First-principles data

Within DFT-PBEsol, Cu2InBi3 in Amm2 is found to have a volume of 23.5 Å3/atom. Within DFT-r2SCAN, CaFe2Si2 (calcium iron silicide) in I4/mmm (uniaxial strain ε = -1% along [001]) (remark: doubtful) is found to have a volume of 15.6 Å3/atom. Within DFT-r2SCAN, Ag6BiSbTe4Se4 in P1 is found to have a volume of 30.6 Å3/atom. Within DFT (LDA), CO2 in Pa-3 (at 0.5 GPa) (remark: doubtful) is found to have a hole effective mass mh* harmonically averaged over directions of 4.849 mₑ. Within BEEF-vdW, C11H17NO3 in P1 (at 2 gigapascals) is found to have a volume of 8.1 Å3/atom. As measured, C11H17NO3 (P1) at ambient pressure has a volume of 8.79 Å³/atom (150 K, diffraction). elemental sulfur (S) in P2_1/c (at 3 gigapascals) was studied in GW (G0W0@r2SCAN), where its theoretical band-gap energy equals 3.26 eV. When S (Fddd) at ambient pressure is measured, the band gap is 2.6 eV (300 K). Within DFT-r2SCAN, NiMoSb2 in P63/mmc is found to have a volume of 18.7 Å3/atom. Within DFT (LDA), C12H18Cd2Cl4N6Te2 in P-1 is found to have an enthalpy of formation of -0.33 eV/atom.